tetragonal VBe12 [#139] was studied in r2SCAN+rVV10, where its volume equals 8.3 Å3/atom. monoclinic CoFe2Se4 [#13] was studied in r2SCAN, where its volume equals 23.8 Å3/atom. Within PBE, orthorhombic LaSeI [#59] is found to have a volume of 46.5 Å3/atom. Within r2SCAN, tetragonal CuAlBr4 [#112] is found to have a volume of 29.3 Å3/atom. When it is measured, the volume is 29.04 Å³/atom (293 K, diffraction). Within r2SCAN+rVV10, monoclinic MgAu2Cl4 [#12] is found to have a volume of 22.7 Å3/atom. rhombohedral Sr4La3Sb4Cl6 [#166] was studied in r2SCAN, where its volume equals 32.1 Å3/atom. LuAgTe2 [P3m1] was studied in r2SCAN+rVV10, where its volume equals 30.3 Å3/atom. Within r2SCAN, RbK3S2 [P-4m2] is found to have a volume of 35.4 Å3/atom.